Computed values

| Formula | Space group | Case | lab value | Theory | Remark | Result |
|---|---|---|---|---|---|---|
| Fe6Ta4TiSb5 | No. 1 | - | - | r²SCAN | - | net moment 0.00 μB per atom |
| HgBe4Te5 | P21 | - | - | HSEsol | - | energy of formation -0.43 eV per atom |
| (110) V2TaO4F2 surface | No. 136 | - | - | r²SCAN | - | work function 4.79 eV |
| Ir3Rh2AgSb4Te8 | No. 147 | - | - | r²SCAN+rVV10 | - | volume 23.0 Å³ per atom |
| CaGa2O4 (calcium gallate) | No. 166 | - | - | HSE06 | - | theoretical least direct gap 3.37 eV; density 4.72 g/cm³ |
| chalcopyrite ZnGeSb2 | - | - | - | r²SCANh | - | energy of formation -0.08 eV per atom |
| Au2Ag3Rb | No. 63 | - | - | r²SCAN | - | plasma energy in r2SCAN 3.29 eV; resistivity at 300 K of a square wire 8 nm wide in r2SCAN 40.7 μΩ cm; phonon-limited resistivity at 77 K by Ziman's formula in r2SCAN 4.83 μΩ cm; Drude lifetime of the electrons at 300 K in r2SCAN 21.3 fs; rise of the phonon-limited resistivity with temperature at 300 K in r2SCAN 0.340 % per K; ratio of the highest to the lowest resistivity by direction 4.61 |
| InAgEu2As2H2 | No. 115 | - | - | r²SCAN | - | volume 19.0 Å³ per atom |
| Li7NbO6 | R3 | - | - | r²SCAN | - | net moment 0.00 μB per atom |
| BaNiO3 | Pnma | (011) surface, no spin | - | r²SCAN | - | surface energy 0.69 J/m² |
| In4Se2S | No. 58 | temperature: 300, bands: hse06, carriers: electrons, doping: 19 | - | AMSET without the carriers' screening of phonons (r²SCAN's bands fitted to HSE06's, with spin-orbit coupling) | - | Seebeck coefficient with 10¹⁹ electrons per cm³ at 300 K by AMSET -136 μV/K; peak power factor with electrons at 300 K by AMSET 6.5 μW/(cm K²); peak power factor with electrons at 300 K by AMSET along the best axis 10.0 μW/(cm K²); ratio of the best axis's peak power factor with electrons at 300 K by AMSET to the worst axis's at that doping 2.1; peak figure of merit with electrons at 300 K for an assumed lattice 0.15 |
| MgTe (magnesium telluride) | No. 187 | (21-31) surface plane | - | r²SCAN | perhaps lowered by a distortion | surface energy 0.14 J/m² |
| Sn2Mg7Sb2 | No. 166 | temperature: 300, bands: hse06, carriers: electrons, doping: 19 | - | perturbation theory (r²SCAN) | - | electronic permittivity, as AMSET was given it 13.4 |
| 3R-boron nitride | - | - | optical gap = 5.95 eV (3-layer polytype, 8 K, micro-photoluminescence) | TASK | - | theoretical band gap 5.92 eV |
| KVTeO6 | Cc | temperature: 300 | - | Boltzmann equation in PET-MAD, on a structure that the potential relaxed and DFT didn't | - | mean lattice thermal conductivity at 300 K by the Boltzmann equation in a learned potential 1.38 W/(m K); lattice thermal conductivity in its best direction at 300 K by the Boltzmann equation in a learned potential 1.49 W/(m K); lattice thermal conductivity in its worst direction at 300 K by the Boltzmann equation in a learned potential 1.25 W/(m K); ratio of the best direction's lattice thermal conductivity to the worst's at 300 K by the Boltzmann equation in a learned potential 1.19; mean lattice thermal conductivity with one isotope of each element at 300 K by the Boltzmann equation in a learned potential 1.38 W/(m K); mean width of the phonons, as a share of their frequency, at 300 K by the Boltzmann equation in a learned potential 4.68 % |
| Cu3VO4 | I-42m | - | - | r²SCAN+U | - | highest vibration at Γ, without the longitudinal shift 736 cm⁻¹; share of the strongest infrared line in the strength of all 57 %; strength of the strongest infrared line 2808 km/mol per formula unit; strength per volume of all the infrared lines 52.40 km/mol per Å³; frequency of the strongest infrared line 720 cm⁻¹ |